- Sr2ScSbO6 (P21/c): r²SCAN density 5.58 g cm⁻³, E$_{compound}$ − E$_{competing}$ phases -95 meV atom⁻¹, cohesive energy 5.69 eV/atom [experiment: Sr2ScSbO6 (tetragonal): density = 5.49 g/cm³]
- BaFe2Si2O8 (P-3): GGA-PBEsol magnetic moment per atom 0.00 μB/atom
- cubic Fe$_{11}$Co$_3$Sn$_2$ (Pm$\bar{3}$m, #221): r²SCAN density 8.31 g cm⁻³, E$_{compound}$ − E$_{competing}$ phases 169 meV atom⁻¹, cohesive energy 4.43 eV/atom, total DOS at the Fermi energy 0.53 per eV per atom
- tetragonal barium monoferrite (BaFe$_2$O$_4$) (I$\bar{4}$, #82): r2SCAN+U atomic volume 17.3 A^3/atom [experiment: BaFe2O4 (Cmc21): volume = 15.40 Å³/atom (diffraction)]
- monoclinic LiGe$_2$VO$_6$ (P2$_1$/c, #14): r2SCAN+U atomic volume 11.1 A^3/atom [experiment: volume = 11.04 Å³/atom (diffraction)]
- orthorhombic actinium mononitride (AcN) (Pnma, #62): r2SCAN+rVV10 atomic volume 21.0 A^3/atom
- Lu2Cr3O12 (R32), no spin: r2SCAN+U density 3.63 g cm⁻³
- rhombohedral ZrNbN$_3$ (R$\bar{3}$, #148): DD-r2SCANH with spin-orbit coupling lowest direct band-to-band transition energy minus band gap in DD-r2SCANH 0.13 eV
- perovskite lanthanum lutetium oxide: PBEsol, harmonic minimum PBEsol ω$_{opt}$ at Γ (< 0 if imaginary) 72 cm⁻¹, GGA-PBEsol frequency of the top Gamma-point phonon excluding the LO shift 625 cm⁻¹, lowest cell-doubling zone-boundary phonon frequency from PBEsol (imaginary frequencies given as negative) 28 cm⁻¹, largest imaginary phonon frequency from PBEsol (shown as negative, 0 if none) 0 cm⁻¹, ω$_{max}$ (PBEsol phonons) 625 cm⁻¹, average phonon wavenumber in GGA-PBEsol 271 cm⁻¹
- trigonal Pr$_7$Ir$_2$Sb$_2$P$_4$ (P$\bar{3}$m1, #164): r²SCAN density 7.03 g cm⁻³
- orthorhombic BTON (BaTaO$_2$N) (Pmma, #51), non-spin-polarized: GGA-PBE atomic volume 14.1 A^3/atom
- rhombohedral K$_2$GeTeO$_6$ (R3, #146): r²SCAN compression modulus 82 GPa